First-principles data

Compound & Symmetry & Case & Method & Remark & Result & expt. \\
\hline
GaAl$_2$PAs$_2$ & P3m1 & - & WC & - & calculated band gap 1.17 eV & - \\
ScGaO$_3$ & R32 & - & SevenNet-l3i5 (machine-learned potential) & - & bulk modulus 181 GPa & - \\
2H-molybdenum ditelluride & - & at 1 gigapascals & rev-vdW-DF2 & - & cell volume per atom 24.7 A^3/atom & MoTe2 (P63/mmc) at ambient pressure: volume = 24.96 Å³/atom (diffraction) \\
TiPdSi$_2$ & P2$_1$/m & - & GGA-PBE & - & lattice constant a 4.914 angstrom; b-axis lattice constant 3.544 angstrom; c 6.981 angstrom; calculated density 5.761 g/cm³; mean nearest-neighbor separation 2.439 angstrom; interaxial angle β in the conventional cell 93.69 degrees & - \\
KLaZr$_2$O$_6$ & Pmm2 & - & r2SCAN meta-GGA & doubtful & directional harmonic mean hole mass ⟨1/m$_h$*⟩⁻¹ 2.082 mₑ & - \\
Sn2GeC2 & Imm2 & - & DFT-LDA & doubtful: the cells may differ in a second way, such as a distortion that only some of them made, so their differences needn't come from the stated change & cell volume per atom 17.7 A^3/atom & - \\
rutile tin dioxide & P4$_2$/mnm & -3% [001] uniaxial strain & GGA-PBE & - & min. optical phonon freq. at Γ (imag. as negative) 105.4 1/cm & - \\
BiSbSeTe$_2$ & P2$_1$/m & - & r2SCAN+rVV10 & doubtful: the gap is so narrow that the bands may be crossed or inverted & calculated E$_g$^dir 0.100 eV & - \\
Fe$_3$Co$_3$PtNi$_5$ & Pm & -2.4% [001] uniaxial strain & GGA-PBEsol & - & lattice constant a 4.990 angstrom; b-axis lattice constant 3.564 angstrom; c 7.702 angstrom; calculated density 10.53 g/cm³; mean nearest-neighbor separation 2.409 angstrom; shortest center-to-vertex distance in the Co coordination polyhedron 2.384 angstrom & - \\
HfWO5 & Pm & +2.4% shear strain between [010] and [001] & AM05 & - & directional harmonic mean hole mass ⟨1/m$_h$*⟩⁻¹ 2.009 mₑ; ΔE vs. the undeformed cell 1.002 meV/atom; shear component of the stress tensor 1.048 GPa & - \\
In2GeHfO7 & Cm & - & GGA-PBE & - & calculated band gap 2.54 eV & - \\
InGaNAs & P3m1 & - & GGA-PBEsol & - & cell volume per atom 18.8 A^3/atom & - \\
ScLuTi$_2$O$_6$ & P-3m1 & (10-10)-plane biaxial strain: +0.8% & GGA-PBE & - & c 12.24 angstrom; calculated density 5.616 g/cm³; mean nearest-neighbor separation 2.036 angstrom; shortest center-to-vertex distance in the O coordination polyhedron 1.950 angstrom; maximum first-shell O–neighbour separation r$_{max}$ 2.226 angstrom; lattice strain perpendicular to the (10-10) planes -0.687 % & - \\
Li$_2$TaNbO$_6$ & R-3 & -2.4% [0001] uniaxial strain & GGA-PBEsol & - & ΔE vs. the undeformed cell 4.261 meV/atom; uniaxial normal stress (compression negative) -5.113 GPa & - \\
Ta$_4$OsFe$_2$Ir & R-3m & -2.4% [0001] uniaxial strain & PW91 & - & net magnetic moment μ 0.45 μ_B/atom & - \\
SrCaC2O6 & Pmc21 & +2.25% biaxial strain in the (001) plane & DFT-LDA & - & calculated E$_g$^dir 4.650 eV & - \\
ScCl3 & R-3 & +3% biaxial strain in the (0001) plane & PBE+D3(BJ) & - & lattice strain perpendicular to the (0001) planes -0.904 % & - \\
Pb4Zr2Sb2O13 & Imm2 & -2.4% uniaxial strain along [100] & r2SCAN meta-GGA & - & lattice constant a 7.363 angstrom; b-axis lattice constant 7.611 angstrom; c 10.80 angstrom; calculated density 8.025 g/cm³; mean nearest-neighbor separation 2.076 angstrom; shortest center-to-vertex distance in the O coordination polyhedron 1.971 angstrom & - \\
hcp platinum & - & - & CHGNet 0.3.0 (machine-learned potential) & - & E − E$_{fcc}$ 4.28 meV/atom & - \\
alpha-LiFeO2-type lithium indium oxide & - & +3.6% (100) biaxial strain, out-of-plane dimension fixed & GGA-PBEsol & without LO-TO splitting & highest-frequency Γ mode without LO–TO splitting 536 1/cm & - \\
Hf$_2$CAl & Imm2 & - & r2SCAN meta-GGA & - & cell volume per atom 15.5 A^3/atom & - \\
TlRbPb2I6 & P4/mmm & - & PET-MAD-S 1.6 (machine-learned potential) & - & formation energy -1.00 eV per atom & - \\
Sc2InGaN4 & Pmm2 & - & DFT-LDA & doubtful & directional harmonic mean hole mass ⟨1/m$_h$*⟩⁻¹ 0.601 mₑ & - \\
Bi$_3$Se$_4$Br & C2/m & -1.6% [010] uniaxial strain & GGA-PBEsol & - & cell volume per atom 27.9 A^3/atom & - \\